Compound  Symmetry  System  measured  Theory  Remark  Result
orthorhombic ordered NbSe₀.₅S₀.₅  Pmm2  -  -  rev-vdW-DF2  -  N(E) within ~0.4 eV of E_F 0.628 states/eV per atom; NbS–NbSe mixing energy (P6̄m2 endmembers as reference) -10.70 meV atom⁻¹
half-Heusler IrNbSn  -  -  -  r²SCAN  doubtful  directionally averaged hole effective mass (harmonic mean) 0.699 m0
scheelite-type BaMoO₄  I4₁/a  +1.5% isotropic strain within the (001) plane  unstrained BaMoO4 (I41/a): static permittivity = 9.3 (ceramic, microwave frequency)  r²SCAN  -  static ε_r 9.6
WTiS2Se2  P3m1  -  -  HSE06+D3(BJ)  -  E_form -1.04 eV atom⁻¹
orthorhombic Sb₂Se₃  Pnma  -  formation enthalpy = -128.7 kJ/mol (298.15 K)  HSE06+D3(BJ)  -  E_form -0.28 eV atom⁻¹
tetragonal NbTiZn₂  P4/mmm  -  -  GGA-PBEsol  -  Debye characteristic temperature from elastic data 389.7 K
hexagonal AsCuLa  P6₃/mmc  in the unit cell of LaAgAs  -  WC  -  N(E) within ~0.2 eV of E_F 0.953 states/eV per atom
tetragonal LiSb₄Y₂  P4̄m2  in the unit cell of Y₂ZnSb₄  -  HSE  -  N(E) within ~0.2 eV of E_F 0.329 states/eV per atom
orthorhombic AsAuS  Pnma  in the unit cell of CuAsS  -  vdW-DF-cx  -  N(E) within ~0.4 eV of E_F 0.199 states/eV per atom
cubic Ag₃AsSe₄  P4̄3m  -  -  HSE  -  Voigt–Reuss–Hill shear modulus 11.39 GPa; E_Hill 31.46 GPa; elastic stiffness constant C11 53.67 GPa; elastic stiffness constant C12 39.22 GPa; elastic stiffness constant C44 15.45 GPa; ν_H 0.381
monoclinic InN₃W  P2₁/m  -  -  r²SCAN  doubtful: the cell may not be fully relaxed  static ε_r 23.7
trigonal As₄Se₇Sn  P3̄m1  -  -  rVV10  -  Voigt–Reuss–Hill shear modulus 26.75 GPa; E_Hill 66.70 GPa; elastic stiffness constant C11 98.53 GPa; elastic stiffness constant C12 27.30 GPa; elastic stiffness constant C13 27.90 GPa; elastic stiffness constant C33 51.06 GPa
NaScPb2O6  R3  -  -  MACE-MPA-0 (machine-learned potential)  -  E_form -1.77 eV atom⁻¹
ZnIn3SbTe4  P1  -  -  DFT-LDA  -  E_form -0.30 eV atom⁻¹
orthorhombic GeSSeSn  Pmmn  -  -  GGA-PBEsol  -  lowest optical-branch frequency at the BZ center (negative for an imaginary mode) -60.17 cm⁻¹
AlSiP  R3m  +2.25% biaxial strain in the (11-20) plane, other dimensions held  -  vdW-DF-cx  -  calculated band-gap energy 0.96 eV
orthorhombic GaY  Cmcm  -  volume = 23.79 Å³/atom (diffraction)  r²SCAN  -  volume per atom 23.9 Å3/atom
cubic AuCu₄In  F4̄3m  -  -  SevenNet-0 (machine-learned potential)  -  Voigt–Reuss–Hill shear modulus 22.83 GPa; E_Hill 64.47 GPa; elastic stiffness constant C11 145.3 GPa; elastic stiffness constant C12 109.8 GPa; elastic stiffness constant C44 27.02 GPa; ν_H 0.412
cubic AgAuSn  F4̄3m  -  -  HSE  -  N(E) within ~0.2 eV of E_F 0.329 states/eV per atom; mean Fermi velocity ⟨v_F⟩ 12.68 10⁵ m/s; Voigt–Reuss–Hill shear modulus 7.79 GPa; E_Hill 22.63 GPa; elastic stiffness constant C11 84.42 GPa; elastic stiffness constant C12 74.61 GPa
hexagonal Si₂V  P6₂22  in the unit cell of HfSi₂  -  HISS  -  lowest optical-branch frequency at the BZ center (negative for an imaginary mode) -522.5 cm⁻¹
InAlGa2Sb4  Amm2  -  -  HSE  -  calculated band-gap energy 0.72 eV
monoclinic CaO₂  C2/c  -  CaO2 (I4/mmm): formation enthalpy = -157.5 kcal/mol  HSE  -  E_form -1.98 eV atom⁻¹
TiAgZn  P-6m2  -  -  DFT-LDA  -  lowest optical-branch frequency at the BZ center (negative for an imaginary mode) 54.15 cm⁻¹
TiNiPd2  F222  -  -  EAM (force field)  -  volume per atom 14.8 Å3/atom